| Formula | Symmetry | System | experimental value | Method | Remark | Result |
|---|---|---|---|---|---|---|
| NiZn2Si | I4/mmm | - | - | BLYP | - | density of states within about 0.2 eV of the Fermi energy 0.420 states/eV per atom; average Fermi velocity 7.126 10⁵ m/s |
| Cu2PS4 | I-42m, tetragonal | - | - | GGA-PBEsol | - | average volume per atom 18.6 A^3/atom |
| CaPtAuIn | R3m | on the lattice of SrPtAuIn | - | HSE06 hybrid DFT | - | theoretical band gap 0.00 eV |
| Ir6SiGe | I-42m | +2.25% uniaxial strain along [001] | - | WC | - | density of states within about 0.2 eV of the Fermi energy 0.569 states/eV per atom |
| RbSrMg4 | F-43m | - | - | SCAN | doubtful | density of states within about 0.2 eV of the Fermi energy 0.786 states/eV per atom |
| I6LiNaSn2 | R3, rhombohedral | - | - | PET-MAD-S 1.6 (machine-learned potential) | - | average volume per atom 38.6 A^3/atom |
| HfS6V2 | P-31m, trigonal | - | - | r2SCAN+D3(BJ) | - | theoretical band gap 0.00 eV |
| K4NiP2S8 | P-1, triclinic | - | - | GGA-PBEsol | without LO-TO splitting | highest Γ-point phonon frequency 583 cm^-1 |
| TaFePtPd | I-4m2 | -2% biaxial strain in the (001) plane | - | GGA-PBEsol | - | net spin moment 0.48 μB/atom |
| In3BN4 | P-43m | - | - | HISS | - | theoretical minimum vertical band gap 2.176 eV; polycrystalline shear modulus in the Voigt-Reuss-Hill approximation 97.17 GPa; Hill-averaged Young's modulus 250.7 GPa; second-order elastic constant C11 288.4 GPa; second-order elastic constant C12 154.3 GPa; second-order elastic constant C44 124.6 GPa |
| ZrSnS3Te | P3m1 | - | - | optB88-vdW | - | E_form -0.94 eV per atom |
| TaAs2 | P6222 | at 10 GPa | TaAs2 (NbAs2 type, C2/m) at ambient pressure: density = 10.34 g/cm³ (X-ray density, X-ray diffraction) | r2SCAN meta-GGA | - | cell length a 4.779 Å; lattice parameter c 7.178 Å; density ρ 11.61 g/cm3; average nearest-neighbor distance ⟨dNN⟩ 2.737 Å; As-site bond length averaged over the 10 nearest neighbours 2.760 Å |
| AuKS | Cmcm, orthorhombic | - | - | GGA-PBEsol | without LO-TO splitting | highest Γ-point phonon frequency 333 cm^-1 |
| BaO7Te2Zn | Ama2, orthorhombic | (001) in-plane biaxial strain of -2% | - | AK13 | - | theoretical minimum vertical band gap 2.634 eV |
| AlBa2Si | R3m, rhombohedral | - | - | r2SCAN meta-GGA | - | density of states within about 0.2 eV of the Fermi energy 0.900 states/eV per atom; average Fermi velocity 3.206 10⁵ m/s; free-carrier plasma energy averaged over all directions 2.975 eV; intraband plasma energy for polarisation parallel to the basal plane 3.350 eV; unscreened plasma frequency along c 2.029 eV; directionally averaged resistivity–mean free path product 20.86 10⁻¹⁶ Ω m² |
| Au2Nb | Cmcm, orthorhombic | - | - | HSE06 hybrid DFT | - | density of states within about 0.2 eV of the Fermi energy 0.346 states/eV per atom |
| Ga2GeN4Zn | Pmm2, orthorhombic | fixed ZnGa2SnN4 cell | unstrained Ga2GeN4Zn (alloy, P63mc): band gap = 3.02 eV | HSE12 | - | theoretical band gap 1.75 eV |
| Sn4PbSeTe4 | R3m | - | - | HSE06 hybrid DFT | - | electron band mass 0.18 m₀ |
| zinc-blende OZn | - | - | OZn (P63mc): volume = 11.90 Å³/atom (293 K, diffraction) | WC | - | average volume per atom 11.8 A^3/atom |
| Ag3As4LiSr4 | I-42m, tetragonal | - | - | SOGGA | - | B0 53 GPa |
| LaLiO6Sn2 | R3, rhombohedral | - | - | GGA-PBEsol | - | E_form -2.18 eV per atom |
| BaINaO6Sr | F-43m, cubic | - | - | GGA-PBEsol | - | B0 89 GPa |
| Fe4MgZr | F-43m, cubic | - | - | r2SCAN+rVV10 | - | average volume per atom 14.2 A^3/atom |
| CdInPSe | R3m, rhombohedral | - | - | GGA-PBEsol | - | Debye temperature from elastic constants 235.1 K |
| AlGaNa2Se4 | I-4, tetragonal | - | - | r2SCAN meta-GGA | - | static k value 8.1 |
| B2NP | P3m1, trigonal | - | - | GFN1-xTB (tight binding) | - | B0 218 GPa |
| WMnNiAl | F-43m | +3% shear strain between [001] and [110] | - | rMS-RPBEl | - | density of states within about 0.2 eV of the Fermi energy 1.048 states/eV per atom; average Fermi velocity 2.720 10⁵ m/s; energy relative to the unstrained structure 4.846 meV/atom; σ_shear 3.888 GPa |
| AgGe2Pt7 | Cm, monoclinic | - | - | SCAN+rVV10 | - | average volume per atom 15.8 A^3/atom |
| Rh3Sn | P63/mmc, hexagonal | - | - | PET-OMat-S (machine-learned potential) | - | E_form -0.25 eV per atom |
| GeSi2 | I41/amd, tetragonal | - | - | HSE06 hybrid DFT | - | theoretical band gap 1.08 eV |
| Ag4AuIn | P3m1, trigonal | - | - | GGA-PBEsol | - | theoretical band gap 0.00 eV |
| chalcopyrite AgInS2 | - | [100] axis strained uniaxially by +2% | - | HSE06 hybrid DFT | without LO-TO splitting | highest Γ-point phonon frequency 330 cm^-1 |